DFT results

| formula | space group | case | theory | result | observed |
|---|---|---|---|---|---|
| In$_{2}$GaP$_{3}$ | #8 | biaxial ε$_{∥}$ = -1.5%, (001) plane | DFT-LDA | maximum first-shell bond length around gallium 2.363 Å; out-of-plane strain ε$_{⊥}$ for the (001) orientation 0.872 % | - |
| BiTeCl | P63mc | +4.5% biaxial strain in the (0001) plane | HSE06@PBE | theoretical band-gap energy 1.30 eV | BiTeCl (P63mc): band gap 0.77 eV (an absorption edge that doping may raise slightly, at 5 K, by infrared transmission, on thin flakes) |